Computed values

Within SevenNet-0 (machine-learned potential), HfZr2GeO8 in No. 8 is found to have an average volume per atom of 13.8 Å³ per atom.
As measured, unstrained PbTiO3 (P4mm) has an electronic permittivity of 7 (300 K) and a refractive index of 2.6977 (at 589 nm). Within PBE, tetragonal PbTiO3 in P4mm (-0.5% biaxial strain in the (001) plane) is found to have a lowest zone-center optical phonon frequency (negative if imaginary) of 94.97 cm⁻¹, a mean clamped-ion dielectric constant of 6.130, a long-wavelength index of refraction (isotropic average) of 2.476 and a birefringence (ne − no) of -0.059.
Experiment gives unstrained In2O3 (cubic, Ia-3) an electron mass of 0.3 m_e. rhombohedral indium(III) oxide (+3% equibiaxial strain in (0001)) was studied in PBE, where its electron band mass equals 0.13 m₀.
TeMoO6 in No. 99 was studied in PBE+U, where its average volume per atom equals 13.9 Å³ per atom.
Within PET-MAD-S 1.6 (machine-learned potential), Hf4WN5 in I4/mmm is found to have a formation energy from the elements of -1.48 eV per atom.
Pt2CuAl6 in No. 164 (under an applied pressure of 6 GPa) was studied in TPSS, where its density of electronic states g(E) within roughly 0.2 eV on either side of the Fermi level equals 0.328 states/eV per atom.
GaAl2PAs2 in I-4m2 (+3% biaxial strain in the (001) plane, other dimensions held) was studied in PET-OMAD-S (machine-learned potential), where its lowest zone-center optical phonon frequency (negative if imaginary) equals 82.85 cm⁻¹.
Within vdW-DF-cx, NbTi3O8 in No. 10 (remark: doubtful) is found to have a density of electronic states g(E) within roughly 0.4 eV on either side of the Fermi level of 0.313 states/eV per atom.
Ga2NAs in No. 156 was studied in PBE, where its average volume per atom equals 17.4 Å³ per atom.
Within PBE, Cd3Se2Te in No. 164 is found to have a formation energy from the elements of -0.40 eV per atom.
Within PBE, CsPbSnI5 in No. 69 (-0.5% uniaxial deformation along [010]) is found to have an E_strain of 0.084 meV per atom and a uniaxial tensile stress (negative in compression) of -0.116 GPa.
Within PBE, InAlO3 in No. 194 (under an applied pressure of 3 GPa) is found to have an electron band mass of 0.28 m₀.
Within rev-vdW-DF2, Sn8S2Se5Te in No. 6 is found to have an electron band mass of 0.19 m₀.
Experimentally, KFeF3 (perovskite, Pm-3m) at ambient pressure has an ordered moment of 4.4 μB (for Fe, neutron diffraction). Within r2SCAN, KFeF3 in P4/mmm (at 1.5 GPa) is found to have a highest spin magnetic moment among all atomic sites of 3.694 μ_B.
Within PW91, a two-dimensional crystal of YTeI (remark: doubtful) is found to have an E_vac − E_CBM of 4.24 eV.
Sn3ZrS4Se4 in No. 164 was studied in vdW-DF, where its average volume per atom equals 27.6 Å³ per atom.
Within LDA, Ti2NbCo8Cu in Pmm2 (+1% biaxial strain in the (001) plane) is found to have a density of electronic states g(E) within roughly 0.4 eV on either side of the Fermi level of 1.381 states/eV per atom.
Within PBEsol, ZrTiGe2 in No. 51 ((001) in-plane biaxial strain of +2%, no out-of-plane cell relaxation) is found to have an average distance from each atom to its closest neighbor of 2.748 Å, a shortest Ti–X distance (X in the first shell) of 2.748 Å and a distance from titanium to the furthest atom in its first coordination sphere of 3.127 Å.
Within PBE0@PBE, Li7Ag2N3 in R-3m (+1.8% shear strain between [1-100] and [0001]) is found to have a calculated VBM–CBM gap of 2.20 eV.
Within PBE+U, V2Ir2O7 in No. 227 is found to have a formation energy from the elements of -1.71 eV per atom.
As measured, PtFe (P4/mmm) at ambient pressure has a net moment of 1.7 μB/atom. L10 PtFe (under an applied pressure of 6 GPa) was studied in r2SCAN, where its total magnetic moment per atom equals 0.00 μB/atom.
When unstrained SiC (3C, F-43m) is measured, the smallest direct gap is 5.8 eV (X5v-X1c critical point transition, assigned with band calculation, reflectivity). Within GW (G0W0@LDA), 3C-silicon carbide in No. 216 (+1% uniaxial deformation along [001]) is found to have a calculated lowest direct bandgap of 5.692 eV.
manganese telluride (MnTe) in No. 194 was studied in AM05 (remark: doubtful), where its density of electronic states g(E) within roughly 0.2 eV on either side of the Fermi level equals 0.378 states/eV per atom.
Sr2ScNbO6 in No. 87 (+1.5% uniaxial deformation along [100]) was studied in r2SCAN, where its average volume per atom equals 13.3 Å³ per atom.